Q: What does r2SCAN give for fluorite CdF2 (space group Fm-3m) (on the lattice of CaF2)?
A: The static εr is 8.8.
In the lab, unstrained CdF2 (Fm-3m) shows a static permittivity of 8.33 (300 K, 100 kHz to 10 MHz).

Q: What does RPBE give for Ba₃Ti₂SnO₉ (space group Cmm2) (+1.2% uniaxial strain along [010])?
A: The atomic volume is 14.4 Å^3/atom.

Task: estimate the HSE06@PBE result for C₂Si₃O₁₀ (space group C2).
Answer: calculated smallest direct gap 8.061 eV

Q: What does PET-OMat-S (machine-learned potential) give for Fe₃TlTe₃ (space group P6₃/m)?
A: The formation energy is -0.14 eV atom⁻¹.

Task: estimate the PBEsol result for o-Ni₄B₃ (+0.8% biaxial strain in the (010) plane).
Answer: a 11.90 Å, unit-cell edge length b 2.952 Å, c-axis length 6.544 Å, theoretical density 7.718 g/cc, mean NN distance 1.987 Å and shortest B nearest-neighbour distance 1.779 Å
Experiment gives Ni4B3 (Pnma) a = 11.954, b = 2.982, c = 6.568 Å (diffraction, on the paper's own axes). Experiment gives unstrained Ni4B3 (o-Ni4B3, orthorhombic, Pnma) a density of 7.55 g/cm³.

Task: estimate the PBE result for tetragonal WSi2 (space group I4/mmm).
Answer: formation energy -0.33 eV atom⁻¹
Experimentally, WSi2 (I4/mmm) has a formation enthalpy of -91.8 kJ/mol.

Task: estimate the r2SCAN+rVV10 result for MnPTe₃ (space group R3̄).
Answer: net spin moment 0.60 μB per atom

Q: What does PBE give for InAl₄Sb₅ (space group R3m)?
A: The direction-averaged hole mass mh (harmonic mean) is 0.142 m_e.

Q: What does PET-MAD-S 1.6+D3(BJ) (machine-learned potential) give for BiAsSeTe₂ (space group R3m) (on the lattice of BiSbSeTe2) (remark: without LO-TO splitting)?
A: The ω_max(Γ) is 189 cm^-1.

Q: What does GFN1-xTB (tight binding) give for AuCu₅Br₆ (space group P3m1) (remark: without LO-TO splitting)?
A: The ω_max(Γ) is 194 cm^-1.

Q: What does HSE06@PBE give for PbZnS₂ (space group P3m1)?
A: The calculated smallest direct gap is 2.337 eV.

Task: estimate the MACE-MPA-0+D3(BJ) (machine-learned potential) result for Y2Sc3N5 (space group C2/m) (-1.5% biaxial strain in the (001) plane).
Answer: E(ε) − E(0) 7.782 meV/atom and mean in-plane stress (negative in compression) -6.713 GPa

Q: What does PBE give for GaPSe4 (space group I-4) (-2.4% biaxial strain in the (001) plane)?
A: The strain component in the direction normal to (001) is 2.373 %.

Task: estimate the rev-vdW-DF2 result for cotunnite-type SnCl2 (space group Pnma) (+3% biaxial strain in the (100) plane).
Answer: distance from tin to the furthest atom in its first coordination sphere 3.371 Å and strain component in the direction normal to (100) -2.423 %

Task: estimate the MACE-MPA-0 (machine-learned potential) result for Fe4Co3 (space group R-3m) (at 2.5 GPa).
Answer: atomic volume 11.5 Å^3/atom

Task: estimate the MACE-MPA-0 (machine-learned potential) result for Sc₂GaN₃ (space group P3̄m1).
Answer: formation energy -1.32 eV atom⁻¹